Simulation summary

When Li5V4O12F (P2_1/c, No. 14) is calculated with G₀W₀@r²SCAN, the calculated band gap by G0W0 is 4.45 eV. When TiSi2N4 (P-3m1, No. 164) is calculated with HSE06 hybrid DFT, the calculated band gap is 1.59 eV. We ran HSE06 hybrid DFT on barium orthostannate (Ba2SnO4) (P4/mmm, No. 123) and found that its calculated least direct gap is 3.21 eV. We ran the study of doping limits (r²SCAN, against HSE06's band edges) on Zr3SnO8 (zirconium tin oxide) (P-43m, No. 215) and found that its n-type doping limit below the conduction-band bottom is 1.57 eV and its p-type doping limit above the valence-band top is 1.87 eV. We ran r2SCAN meta-GGA on CaSnN2 (R-3m) and found that its calculated least direct gap is 2.16 eV. Experiment gives it a band gap of 2.3 eV (UV-vis diffuse reflectance). When BaMn4FeGe2Sb (P4mm, No. 99) is calculated with r2SCAN meta-GGA, the bulk modulus is 60 GPa. We ran HSE06 hybrid DFT on Ba2Sr2O(O2)3 (Pmma) and found that its calculated least direct gap is 4.49 eV. When BaHf6N9 (P-31m) is calculated with r2SCAN meta-GGA, the calculated band gap is 0.00 eV. We ran r2SCAN meta-GGA on CoNi2Sn2S2 (cobalt nickel tin sulfide) (C2/m, No. 12) and found that its energy of formation is -0.35 eV/atom. We ran HSE06 with spin-orbit coupling where it matters, averaged at 300 K, over all directions on β-gallium(III) selenide and found that its mean hole mass in HSE06 is 0.63 mₑ. We ran r2SCAN meta-GGA on MoSi2N4 (P6_3/mmc, No. 194) and found that its bulk modulus is 109 GPa. When triclinic copper tungstate (P-1, No. 2) is calculated with r²SCAN+U, the density is 7.74 g/cm³ and the energy above competing phases is 7 meV/atom. As measured, it has a density of 7.5 g/cm³ (298 K). When As(Se) in ordered Hg0.25Cd0.75Se (P-43m, No. 215) is calculated with the study of a defect (r²SCAN+rVV10, against HSE06's band edges, with one trapped carrier's self-interaction removed), the defect's formation energy in mid-gap, under the growth that favours it is 1.41 eV. We ran r2SCAN meta-GGA on the (1 0 3) surface of LaYMgO4 (lanthanum yttrium magnesium oxide) (I4mm, No. 107) and found that its surface energy is 0.92 J/m2. We ran HSE06 hybrid DFT on Ca2VO3 (calcium vanadium oxide) (P-3m1, No. 164) and found that its volume is 12.3 Å³/atom. We ran HSEsol on Zn2PCl (I-42d, No. 122) and found that its energy of formation is -0.62 eV/atom. We ran r²SCAN+U on BaCu3Si4O12 (C2/m, No. 12) and found that its calculated least direct gap is 2.17 eV. When the (11-20) surface of La5Sm3O12 (lanthanum samarium oxide) (P3m1, No. 156) is calculated with r2SCAN meta-GGA, the surface energy is 1.34 J/m2. We ran r2SCAN meta-GGA on AgCu4ZnO8 (C2/m) and found that its volume is 11.3 Å³/atom. We ran r2SCAN meta-GGA on Pt5GeSb (P4/mmm) and found that its volume is 16.6 Å³/atom. We ran DFT (PBEsol) on a MoSi2-type TaNi2(1 1 2) slab (non-spin-polarized) and found that its surface energy is 2.75 J/m2. We ran r2SCAN meta-GGA on Ag4ScSn3Te8 (silver scandium tin telluride) (R-3m, No. 166) and found that its volume is 28.9 Å³/atom. When CuNiVO4 (P-1) is calculated with r²SCAN+U, the net moment is 0.00 μB/atom. When the (1 1 0) surface of Ni3Ga3Ge4 (nickel gallium germanide) (Im-3m, No. 229) (non-spin-polarized) is calculated with r2SCAN meta-GGA, the surface energy is 0.85 J/m2. We ran r2SCAN meta-GGA on ZrCoGe (zirconium cobalt germanide) (Pnma, No. 62) (elements: metals) and found that its energy of the cheapest swap of two unlike atoms is 2.53 eV. We ran r2SCAN meta-GGA on ScCoSi (scandium cobalt silicide) (Pnma, No. 62) and found that its net moment is 0.00 μB/atom. When ordered SnSe0.5S1.5 (R-3m, No. 166) is calculated with HSE06 hybrid DFT, the calculated band gap is 1.53 eV. When BaSrAlNbO6 (F-43m, No. 216) is calculated with r2SCAN meta-GGA, the volume is 12.3 Å³/atom. When NiCuGeAs (R-3m, No. 166) is calculated with r²SCAN+rVV10, the volume is 15.0 Å³/atom. When the (110) surface of Ru2AlSi2 (P4/mmm) is calculated with r2SCAN meta-GGA, the surface energy is 2.25 J/m2. We ran r2SCAN meta-GGA on Mn2GeC (P6_3/mmc, No. 194) and found that its energy of formation is -0.07 eV/atom. We ran r2SCAN meta-GGA on AgCuU2V2O12 (P2_1/c, No. 14) and found that its bulk modulus is 37 GPa.